PBE+D3(BJ) run on MgSn3O4 [Cm], uniaxial ε_[001] = +2.4%, ε_⊥ = 0 finished: softest optical mode frequency at q = 0 (negative if unstable) = 26.74 1/cm
LDA run on ordered Hf0.25Zr0.75O2 [I-42m] (remark: doubtful) finished: hole eff. mass (directional harmonic avg.) = 1.625 m₀
MS2 run on Cs2Y2S3O [Pm] finished: conduction-band effective mass = 0.52 m₀
GW (G0W0 from PBE) run on zinc-blende BP, -1.2% (110) biaxial strain finished: computed energy band gap = 1.8 eV; vs experiment: unstrained BP (zinc blende, F-43m): band gap 2.0 eV
PBEsol run on Nb5Al2C3 [R-3m] finished: average volume per atom = 14 A^3/atom
PBE run on Cd7S5Se2 [R3m], -3% (0001) biaxial strain finished: lattice strain Δd/d_0 of the (0001) planes = 2.542 %
PET-OMat-S (machine-learned potential) run on ordered HgTe0.25Se0.75 [P-43m], +1% (001) biaxial strain finished: average volume per atom = 33 A^3/atom
PBEsol run on Nb2B [I4/mcm] finished: density of states N(E) averaged over approximately E_F ± 0.2 eV = 0.564 states/eV per atom
LDA run on GeScSbSe4 [I-4m2] (remark: doubtful: it includes the strain energy of another functional's geometry) finished: enthalpy of formation = -0.7 eV atom⁻¹
PBE run on Rb2FBr [P4/mbm], -0.5% uniaxial strain along [100] finished: strain energy E_s = 0.067 meV per atom, σ (uniaxial, tension positive) = -0.121 GPa
PBE run on pyrite-type PdSe2 finished: enthalpy of formation = -0.3 eV atom⁻¹
PBEsol run on strontianite (SrCO3) finished: ρ = 3.838 g cm⁻³, mean distance to the closest neighbouring atom = 1.546 angstrom, cell parameter a = 5.951 angstrom, unit cell dimension b = 5.103 angstrom, lattice parameter c = 8.414 angstrom, average of the 12 shortest interatomic distances from the Sr site = 2.738 angstrom; vs experiment: density 3.72 g/cm³ (strontianite, 298 K), a = 5.11 Å (oP20, on the paper's own axes)
MACE-MPA-0 (machine-learned potential) run on ordered Ge0.1Si0.9 [I-4m2] (remark: without LO-TO splitting) finished: highest Γ-point phonon frequency = 417 1/cm
PET-OMAD-S (machine-learned potential) run on SrO2 [I4/mmm] finished: average volume per atom = 14 A^3/atom; vs experiment: volume 13.76 Å³/atom (diffraction)
WC run on ordered FeS0.5Se0.5 [P-6m2], at 4 GPa finished: density of states N(E) averaged over approximately E_F ± 0.2 eV = 0.937 states/eV per atom, mean magnitude of the group velocity on the Fermi surface = 2.714 10⁵ m/s
LDA run on VMoS2Te2 [P-6m2], at the lattice parameters of WMoS2Te2 finished: computed energy band gap = 0.0 eV
PET-OMAD-S (machine-learned potential) run on alpha-V2O5 finished: incompressibility = 49 GPa; vs experiment: bulk modulus 50 GPa
GFN1-xTB (tight binding) run on AlGa3O6 [Cm], +2% uniaxial strain along [001] finished: strain energy E_s = 2.336 meV per atom, σ (uniaxial, tension positive) = 3.361 GPa
HSE06 run on Sr2ZrTiO6 [P4/mmm] finished: computed energy band gap = 3.3 eV
PBE run on wurtzite HgSe [P63mc] finished: ρ = 7.519 g cm⁻³, mean distance to the closest neighbouring atom = 2.714 angstrom, cell parameter a = 4.433 angstrom, lattice parameter c = 7.255 angstrom, average of the 4 shortest interatomic distances from the Hg site = 2.717 angstrom; vs experiment: HgSe (cubic, F-43m): density 8.21 g/cm³ (298 K)
PBEsol run on PdSe [P63mc] finished: density of states N(E) averaged over approximately E_F ± 0.2 eV = 0.847 states/eV per atom, mean magnitude of the group velocity on the Fermi surface = 4.667 10⁵ m/s, structural energy difference relative to the P42/m form = 246.0 meV per atom
r2SCAN run on SiGeO4 [P1], at 4 GPa finished: volumetric change = -22.44 %
PBEsol run on MnTe [Fm-3m] finished: total density of states (TDOS) at E_F = 0.745 states/eV per atom, mean magnitude of the group velocity on the Fermi surface = 5.241 10⁵ m/s, spin polarization near E_F = -36.41 %, arithmetic mean of the Voigt and Reuss shear moduli = 32.63 GPa, Hill-averaged Young's modulus = 81.43 GPa, C11 = 134.9 GPa; vs experiment: MnTe (F-43m): Young's modulus 34 GPa (film, nanoindentation on the)
PBEsol run on KHF2 [I4/mcm], +2.4% biaxial strain in the (110) plane finished: computed direct gap E_g,dir = 7.330 eV
HSE06 run on ordered InSe0.5S0.5 [P-6m2], -1.5% uniaxial deformation along [11-20] finished: computed direct gap E_g,dir = 1.225 eV
PBE run on BaSb2 [P21/m], uniaxial ε_[010] = +3%, ε_⊥ = 0 finished: strain energy E_s = 6.188 meV per atom, σ (uniaxial, tension positive) = 1.736 GPa
GW (G0W0 from PBEsol) run on Na2GeO3 [Cmc21], +2.25% biaxial strain in the (001) plane finished: computed energy band gap = 5.5 eV
r2SCAN run on CoPd [P-6m2] finished: net magnetic moment μ = 1.2 Bohr magnetons per atom; vs experiment: CoPd (Fm-3m): saturation moment per atom 1.16 μB (extrapolated to 0 K and infinite field, magnetic induction)
MACE-MPA-0 (machine-learned potential) run on Fe3Co6GeSi2 [P-3m1] finished: C44 = 68.57 GPa
PET-OMat-S+D3(BJ) (machine-learned potential) run on ordered In0.8Al0.2P [R3m], +2% uniaxial deformation along [0001] finished: average volume per atom = 25 A^3/atom
PBEsol run on Ga3P2As [Cc] finished: hole eff. mass (directional harmonic avg.) = 0.169 m₀
PBE run on NbWMo2Ge8 [Pmmm], -1% uniaxial deformation along [100] finished: density of states N(E) averaged over approximately E_F ± 0.4 eV = 0.312 states/eV per atom, strain energy E_s = 0.969 meV per atom, σ (uniaxial, tension positive) = -2.061 GPa